compound	space group	case	functional	result	lab value
2H-WTe2	P63/mmc	sheet, 3 layers	rev-vdW-DF2	VBM depth below vacuum 4.81 eV	-
4H-SiC	P63mc	N substituting for C (site 2 of 2), under -1% of biaxial strain in the (0001) plane, 1 in 16	PBE	ΔE_sub 0.09 eV	-
C	R-3m	sheet, 2 layers	r²SCAN+rVV10	softest optical mode frequency at q = 0 (negative if unstable) -29.85 1/cm	-
magnesium metastannate (MgSnO3)	C2/m	(001) facet, 18.1 Å thick film	PBEsol	VBM depth below vacuum 7.09 eV	-
ordered In0.5Ga0.5S	R3m	Zn_{Ga}, 1 in every 7 substituted	PBE+D3(BJ)	lattice parameter a 3.747 Å; cell length c 23.12 Å; average distance from the dopant site to its 4 nearest neighbors 2.433 Å; change in average atomic volume -1.013 %	-
vacancy-ordered double perovskite cesium hexachlorotellurate	Fm-3m	-	r2SCAN	mean atomic volume 32.8 Å^3/atom	volume 31.69 Å³/atom (diffraction)
ordered Al0.8Ga0.2P0.8Sb0.2	Cm	-	PET-MAD-S 1.6 (machine-learned potential)	mean atomic volume 22.0 Å^3/atom	-
ordered PtNiGe0.5Si0.5	P3m1	(11-20) facet, 7.8 Å thick film	PBEsol	nearest-neighbor distance averaged over all atoms 2.338 Å; vertical distance between the film's topmost and bottommost nuclei 6.220 Å; minimum nearest-neighbour distance 2.241 Å	-